With DFT (LDA), we obtain for Ti2Y2GeSi (P4mm, tetragonal) a lattice parameter a of 3.959 angstrom and a unit-cell edge length c of 7.484 angstrom.
With DFT (PBE), we obtain for Sn2SiGe3 (Cm, monoclinic) a lattice parameter a of 14.02 angstrom, a lattice constant b of 4.251 angstrom, a unit-cell edge length c of 6.020 angstrom, a density ρ of 4.945 g/cm3, a mean NN distance of 2.515 angstrom and a cell angle beta (conventional cell) of 115.2 degrees.
Calculations on inverse Heusler Mn2CoSi (F-43m) with DFT (PBE) yield a lattice parameter a of 5.618 angstrom, a density ρ of 7.374 g/cm3, a mean NN distance of 2.433 angstrom and a smallest interatomic separation of 2.433 angstrom.
With DFT (PBE), we obtain for rock-salt BaO a lattice parameter a of 5.572 angstrom. When it is measured, a = 5.52 Å (powder, X-ray diffraction).
With DFT (PBE), we obtain for CsCl-type ZnAu a lattice parameter a of 3.186 angstrom. Experiment gives it a = 3.146 Å (B2 (CsCl type)).
Calculations on a (100) film of CoP (about 8 Å thick) with DFT (PBEsol) yield a lattice parameter a of 3.235 angstrom, a lattice constant b of 5.465 angstrom, a mean NN distance of 2.184 angstrom and a thickness t measured between outermost atomic centres of 6.797 angstrom.
With DFT (PBEsol), we obtain for Pd2GeSi (Pmn21, orthorhombic) (under -3% of biaxial strain in the (010) plane (on the ordered crystal's own axes)) a lattice parameter a of 3.330 angstrom, a lattice constant b of 5.948 angstrom and a unit-cell edge length c of 5.986 angstrom.
With DFT (PBE), we obtain for Cl substituting for Se (site 3 of 3) in Zn2SSe (P3m1) (11.1% Cl) a lattice parameter a of 3.967 angstrom, a unit-cell edge length c of 19.57 angstrom, an average of the 4 shortest interatomic distances from the doping site of 2.640 angstrom and a per-atom volume change ΔV/V_0 of 1.619 %.